Computed values

At the SCAN level, tetragonal ordered MgZr0.5Ti0.5O3 in I4mm (external pressure of 5 GPa) shows a calculated band gap of 3.27 eV. Measurements on Si0.5Ge0.5 (alloy, amorphous) find an optical gap of 1.45 eV (film, hydrogenated a-Si,Ge:H, about 50 at.% Ge, glow discharge, Tauc plot). According to GW (G₀W₀@PBE), wurtzite Si0.5Ge0.5 has a calculated band gap of 0.90 eV. At the rev-vdW-DF2 level, rhombohedral ScNaH2F2 in R3m shows a calculated band gap of 3.23 eV. At the DFT (LDA) level, CsAlO2 in Fd-3m shows a calculated band gap of 4.35 eV. According to RPBE, monoclinic Mo3Ag in P2/m (uniaxial strain ∥ [100]: +3%, transverse dimensions constant) has a calculated band gap of 0.00 eV. At the PBE0 level, triclinic La4LuSc3O12 in P-1 (+4.5% [010]/[100] shear strain) shows a calculated band gap of 6.61 eV. According to HSE06@PBE, trigonal SrGaGeH in P3m1 (under biaxial strain of +1% in the (10-10) plane) has a calculated band gap of 0.84 eV. According to HSEsol, tetragonal LaYAl2O6 in P4/mmm has a calculated band gap of 4.47 eV. Experimentally, Ba2BiTaO6 (R-3) has a band gap of 3.2 eV (film, 40 nm, optical absorption). According to DFT (LDA), tetragonal Ba2BiTaO6 in P4/mmm (external pressure of 16 GPa) has a calculated band gap of 0.00 eV. In experiments on SrHfO3 (Pnma), the band gap is 6.1 eV (film, spectroscopic ellipsometry). At the PBE0@PBE level, orthorhombic perovskite SrHfO3 in Pnma shows a calculated band gap of 6.79 eV. According to DFT-PBE, orthorhombic Fe2SiP in Pmc21 (without spin polarization) has a calculated band gap of 0.00 eV. At the DFT (r2SCAN) level, monoclinic ordered In0.375Ga0.25Al0.375P in Cm (under biaxial strain of +1.5% in the (001) plane) shows a calculated band gap of 1.73 eV. At the DFT (LDA) level, Pb2ScTaO6 in P4/mmm shows a calculated band gap of 1.81 eV. At the HSE06@PBE level, monoclinic ordered Sn0.5Ge0.5S0.5Se0.5 in Pm (under biaxial strain of -2% in the (001) plane) shows a calculated band gap of 0.76 eV. According to hybrid DFT (HSE06), SrCaZrTiO6 in P-42c (+2% uniaxial strain along [001], other dimensions held) has a calculated band gap of 4.38 eV. According to WC, orthorhombic Na2CdSiO4 in C2221 has a calculated band gap of 2.43 eV. According to LAK, rhombohedral LiMoS2 in R-3m has a calculated band gap of 0.00 eV. At the rev-vdW-DF2 level, hexagonal VReS2Te2 in P-6m2 (under biaxial strain of +1.5% in the (0001) plane, other dimensions fixed) shows a calculated band gap of 0.00 eV. At the DFT-PBEsol level, cubic RbZnF3 in Pm-3m shows a calculated band gap of 3.72 eV. As measured, unstrained AgGaSe2 (chalcopyrite, I-42d) has a band gap of 1.8 eV (298 K). According to HSEsol, chalcopyrite AgGaSe2 in I-42d (on the lattice of NaGaSe2) has a calculated band gap of 0.99 eV. According to hybrid DFT (HSE06), Sb3AlPAs3 in Pm has a calculated band gap of 0.00 eV. At the hybrid DFT (HSE06) level, a sheet of WS2 (uniaxial ε = +0.5% along the shortest lattice translation) shows a calculated band gap of 2.27 eV. At the WC level, CsCl-type AuCd (under biaxial strain of +1% in the (110) plane) shows a calculated band gap of 0.00 eV. At the DFT-PBEsol level, orthorhombic BAlAsSb in Pmm2 shows a calculated band gap of 0.00 eV.